Ga2I3 (P21/c): calculated and measured properties

Volume: calculated: r²SCAN+rVV10 36.73 Å³/atom; HSE06+D3 36.08 Å³/atom; DFT-PBEsol 36.3 Å³/atom; MACE-MPA-0 (machine-learned potential) 42.07 Å³/atom | expt.: 37.40 Å³/atom (diffraction)